First-principles data

formula; symmetry; system; method; remark; result; expt.
WMo2S2Se4; Cm; -; PET-OMAD-S+D3(BJ) (machine-learned potential); -; bulk modulus K 74 GPa; -
ZrNb3C4; R-3m; neutral Nb vacancy (site 1 of 2), 32-atom cell, from the pure elements; DFT-r2SCAN; -; ΔEf 5.87 eV; -
ordered Hf0.5Zr0.5N; P4/mmm, no. 123; neutral N-site vacancy (next to 2 Hf and 4 Zr), 32-atom simulation cell; DFT-PBEsol; -; "average outward breathing displacement of the defect's nearest neighbours 0.030 Å; largest displacement magnitude among host-lattice atoms 0.062 Å"; -
CaCd2P2; P-3m1, no. 164; -; DFT-PBE; -; "calculated largest energy gap near the Fermi level 0.988 eV; calculated E_gap (HOMO-LUMO) 0.988 eV"; band gap 1.58 eV (powder, photoluminescence)
K6Si2O7; P21/c; Cl substituting for O (site 3 of 4), 1 in 14; DFT-r2SCAN; -; substitution energy 3.98 eV; -
orthorhombic nickel germanide; -; (100) face, film 5.3 angstroms in thickness; DFT-r2SCAN; doubtful; electronic DOS in a window of about ±0.2 eV centered on the Fermi energy 0.594 states/eV per atom; -
stannite Cu2HgSiTe4; -; substitutional B impurity at the Si site, 1 out of 4; PET-MAD-S 1.6 (machine-learned potential); -; substitution energy 0.92 eV; -
arsenic triselenide (As2Se3); C2/m, no. 12; neutral Se antisite on the As site (3-fold site), 30-atom cell, Se-rich growth conditions; PBE+D3(BJ); -; ΔEf 0.79 eV; -
ordered Sc0.5Ga0.5N; P3m1, no. 156; (11-20) face, film 5.1 angstroms in thickness; PET-OMat-S (machine-learned potential); -; surface energy 1.41 J m-2; -
boron nitride (BN); P-6m2, no. 187; 2D sheet, 4 layers thick; rev-vdW-DF2; -; energy of cleavage 0.39 J m-2; -
In; I-43d; (001) surface, 9.0 Å film; DFT-PBEsol; -; work function Φ 3.91 eV; In (I4/mmm): work function 4 eV
B2 CoAl; Pm-3m; neutral O interstitial, 32-atom cell, Al-rich; DFT-PBE; doubtful: it includes the strain energy of another functional's geometry; ΔEf 0.61 eV; -
alpha-silicon nitride; -; substitutional C impurity at the N site (site 2 of 4), 1 out of 16; DFT-PBEsol; -; substitution energy 3.54 eV; -
NaLiAl2O4; C222_1, no. 20; -; DFT-PBE; -; effective mass of electrons 0.45 m₀; -
SnGe4SeTe4; Cm, no. 8; neutral Te-site vacancy (site 4 of 4), 30-atom host supercell, chemical potentials taken from the elemental phases; DFT-PBEsol; doubtful: it includes the strain energy of another functional's geometry; ΔEf 2.53 eV; -
zinc silicon nitride (ZnSiN2); R-3m, no. 166; (11-20) face, film 8.5 angstroms in thickness; HSE06@PBE; -; EA 3.76 eV; -